{"compound": "Fe2NiGa inverse Heusler alloy", "method": "LDA", "density of states within about 0.2 eV of the Fermi level [states/eV per atom]": 0.845, "mean Fermi velocity [10⁵ m/s]": 2.649, "spin polarisation near the Fermi level [%]": -35.78, "largest spin moment on one atom [μB]": 2.411}
{"compound": "TiAuGa2", "space_group": "#123", "method": "BLYP", "lowest optical phonon at the zone centre (negative if imaginary) [cm⁻¹]": 52.15}
{"compound": "InSnS3", "space_group": "#162", "system": "in the InGeS3 lattice", "method": "r2SCAN+D3(BJ)", "mean distance to the nearest neighbour [Å]": 2.438, "mean distance from the Sn site to its 4 nearest neighbours [Å]": 2.455}
{"compound": "SrGa2B2N", "space_group": "#139", "system": "pressure: 5 GPa", "method": "PET-OMat-S (machine-learned potential)", "volume [Å³/atom]": 13.3}
{"compound": "Al2AsSb", "space_group": "#160", "system": "under uniaxial strain of +3% in the [0001] direction, other dimensions fixed", "method": "PBEsol", "energy relative to the unstrained cell [meV/atom]": 8.441, "uniaxial stress, positive in tension [GPa]": 3.436}
{"compound": "Hf2NbSi", "space_group": "#123", "method": "MS-B86bl", "volume [Å³/atom]": 18.3}
{"compound": "ScAlSb2S6", "space_group": "#160", "method": "HSE06+D3(BJ)", "mean electron mass [m_e]": 0.56}
{"compound": "IrNiSn4", "space_group": "#123", "method": "PET-OMat-S (machine-learned potential)", "energy of formation [eV/atom]": -0.24}
{"compound": "Nb2Ag", "space_group": "P4/nmm", "method": "HSEsol", "theoretical band gap [eV]": 0.00}
{"compound": "AgTlSe2", "space_group": "#166", "system": "+1.2% equibiaxial strain in (11-20)", "method": "PBEsol", "strain normal to the (11-20) plane [%]": -1.268}
{"compound": "MgBe3Te4", "space_group": "#215", "method": "r²SCAN", "density [g/cm³]": 4.602, "mean distance to the nearest neighbour [Å]": 2.521, "lattice constant a [Å]": 5.874, "mean distance from Be to its 4 nearest neighbours [Å]": 2.496, "mean distance from Mg to its 4 nearest neighbours [Å]": 2.701}
{"compound": "diindium trioxide", "space_group": "#12", "system": "uniaxial strain ε = +1.5% along [100]", "method": "PET-OMAD-S (machine-learned potential)", "volume [Å³/atom]": 12.3, "expt.": "unstrained In2O3 (R-3c): volume 12.61 Å³/atom (diffraction)"}